DFT results

NbMnN (I4₁md, No. 109) | DFT (PBEsol) | lattice constant a: 4.136 Å | lattice constant c: 7.963 Å | density: 7.892 g/cm³ | mean distance to the nearest neighbour: 1.998 Å | shortest distance from Nb to its first shell of neighbours: 2.073 Å | longest distance from Nb to its first shell of neighbours: 2.134 Å
BaSrHf2O6 (P4/mmm), -2.4% uniaxial strain along [110] | DFT (PBEsol) | lattice constant a: 5.770 Å | lattice constant c: 4.156 Å | density: 8.139 g/cm³ | mean distance to the nearest neighbour: 2.191 Å | shortest distance from Sr to its first shell of neighbours: 2.705 Å | longest distance from Sr to its first shell of neighbours: 3.110 Å
In3Al2As2Sb3 (Imm2), -2.25% biaxial strain in the (001) plane | DFT (PBE) | lattice constant a: 4.343 Å | lattice constant b: 4.346 Å | lattice constant c: 32.03 Å | density: 5.019 g/cm³ | mean distance to the nearest neighbour: 2.660 Å | shortest distance from As to its first shell of neighbours: 2.536 Å
GeSn3O4 (Pmm2), at 4.5 GPa | PBE+D3(BJ) | lattice constant a: 3.821 Å | lattice constant b: 7.247 Å | lattice constant c: 4.385 Å | density: 6.738 g/cm³ | mean distance to the nearest neighbour: 2.123 Å | mean distance from the Ge site to its 4 nearest neighbours: 2.063 Å
ordered In₀.₅Ga₀.₅Sb (P3m1, No. 156), +1% biaxial strain in the (0001) plane | DFT (PBEsol) | lattice constant a: 4.487 Å | lattice constant c: 7.303 Å | density: 5.583 g/cm³ | mean distance to the nearest neighbour: 2.704 Å | shortest distance from In to its first shell of neighbours: 2.782 Å | longest distance from In to its first shell of neighbours: 2.817 Å
Ga₄Al₂SbPAs₄ (C2, No. 5), -1% biaxial strain in the (001) plane | DFT (PBEsol) | lattice constant a: 5.655 Å | lattice constant b: 16.91 Å | lattice constant c: 5.768 Å | density: 4.729 g/cm³ | mean distance to the nearest neighbour: 2.436 Å | shortest distance from Ga to its first shell of neighbours: 2.392 Å
BST50 (P4/mmm, No. 123), -1% biaxial strain in the (110) plane | DFT (PBE) | lattice constant a: 3.980 Å | lattice constant c: 7.892 Å | density: 5.535 g/cm³ | mean distance to the nearest neighbour: 2.132 Å | shortest distance from O to its first shell of neighbours: 1.934 Å | longest distance from O to its first shell of neighbours: 2.012 Å
WMoS₂Se₂ (P6̄m2, No. 187), +1% uniaxial strain along [1-100] | r²SCAN+D3(BJ) | lattice constant a: 3.256 Å | lattice constant c: 12.67 Å | density: 7.207 g/cm³ | mean distance to the nearest neighbour: 2.467 Å | shortest distance from Mo to its first shell of neighbours: 2.416 Å | longest distance from Mo to its first shell of neighbours: 2.426 Å
Cs₂Au₂Br₅Cl (Fmm2, No. 42) | DFT (PBE) | lattice constant a: 11.12 Å | lattice constant b: 11.76 Å | lattice constant c: 11.18 Å | density: 4.970 g/cm³ | mean distance to the nearest neighbour: 2.750 Å | shortest distance from Cs to its first shell of neighbours: 3.970 Å
RuCoNiSi₆ (P3m1, No. 156) | DFT (PBE) | lattice constant a: 3.860 Å | lattice constant c: 9.606 Å | density: 5.187 g/cm³ | mean distance to the nearest neighbour: 2.338 Å | shortest distance from Ru to its first shell of neighbours: 2.396 Å | longest distance from Ru to its first shell of neighbours: 2.515 Å
SnBi₂Te₄ (I4̄m2, No. 119), -1% uniaxial strain along [001] | DFT (PBE) | lattice constant a: 6.325 Å | lattice constant c: 12.45 Å | density: 6.983 g/cm³ | mean distance to the nearest neighbour: 3.127 Å | shortest distance from Bi to its first shell of neighbours: 3.114 Å | longest distance from Bi to its first shell of neighbours: 3.163 Å [measured: unstrained SnBi2Te4 (trigonal, R-3m): density = 7.49 g/cm³ (calculated from lattice parameters)]
La₇Fe₂Pb (P4/mbm, No. 127) | DFT (PBE) | lattice constant a: 12.47 Å | lattice constant c: 3.890 Å
La2MnSnO6 (C2/m), -2% uniaxial strain along [100] | DFT (PBEsol) | lattice constant a: 9.777 Å | lattice constant b: 5.700 Å | lattice constant c: 5.728 Å | density: 6.902 g/cm³ | mean distance to the nearest neighbour: 2.124 Å | shortest distance from Sn to its first shell of neighbours: 2.060 Å
YbMg₂ (P6₃/mmc, No. 194) | DFT (PBEsol) (remark: doubtful: the k-mesh, or the interpolation on it, may be too coarse) | lattice constant a: 6.204 Å | lattice constant c: 9.807 Å [measured: a = 6.234, c = 10.1 Å (diffraction)]
Y₂TaNbO₈ (C2, No. 5), -1.2% biaxial strain in the (010) plane | DFT (PBEsol) | lattice constant a: 6.876 Å | lattice constant b: 11.01 Å | lattice constant c: 4.986 Å | density: 6.740 g/cm³ | mean distance to the nearest neighbour: 1.952 Å | shortest distance from Y to its first shell of neighbours: 2.257 Å
LuVHg (Fmm2, No. 42), -2% biaxial strain in the (010) plane | DFT (PBEsol) | lattice constant a: 4.868 Å | lattice constant b: 5.027 Å | lattice constant c: 9.631 Å | density: 12.02 g/cm³ | mean distance to the nearest neighbour: 2.870 Å | shortest distance from Lu to its first shell of neighbours: 2.917 Å
Sr2CuNi2O5 (Cmmm) | PBE+U | lattice constant a: 3.954 Å | lattice constant b: 19.39 Å | lattice constant c: 3.517 Å
Sb₇Br₃ (C2/m, No. 12) | PBE+D3(BJ) | lattice constant a: 17.71 Å | lattice constant b: 4.546 Å | lattice constant c: 7.659 Å | density: 6.036 g/cm³ | mean distance to the nearest neighbour: 2.961 Å | β of the conventional cell: 103.0 °
Na₂LuCoF₇ (Imma, No. 74) | PBE+U | lattice constant a: 7.578 Å | lattice constant b: 10.84 Å | lattice constant c: 7.759 Å
PtCoB₂ (I4̄m2, No. 119), +1% biaxial strain in the (001) plane | DFT (PBE) | lattice constant a: 3.200 Å | lattice constant c: 14.82 Å | density: 12.07 g/cm³ | mean distance to the nearest neighbour: 1.996 Å | shortest distance from Pt to its first shell of neighbours: 2.302 Å | longest distance from Pt to its first shell of neighbours: 2.808 Å
ordered Hf₀.₇₅Ti₀.₂₅N (Pmm2, No. 25) | r2SCAN meta-GGA | lattice constant a: 3.093 Å | lattice constant b: 5.351 Å | lattice constant c: 5.349 Å | density: 11.99 g/cm³ | mean distance to the nearest neighbour: 2.220 Å | shortest distance from Ti to its first shell of neighbours: 2.210 Å
KMnZrF₇ (Cmcm, No. 63) | PBE+U | lattice constant a: 6.761 Å | lattice constant b: 10.98 Å | lattice constant c: 8.340 Å
C15 ScCo₂ | DFT (PBE) | lattice constant a: 6.890 Å | density: 6.612 g/cm³ | mean distance to the nearest neighbour: 2.576 Å [measured: a = 6.921 Å (C15 Cu2Mg type)]
Bi₂Sb (C2/m, No. 12), -1% uniaxial strain along [001] | DFT (PBEsol) | lattice constant a: 8.084 Å | lattice constant b: 4.475 Å | lattice constant c: 10.91 Å | density: 9.088 g/cm³ | mean distance to the nearest neighbour: 2.999 Å | shortest distance from Sb to its first shell of neighbours: 2.917 Å [measured: unstrained Bi2Sb (R-3m): density = 8.886 g/cm³ (287.15 K, specific gravity of Bi-Sb alloy)]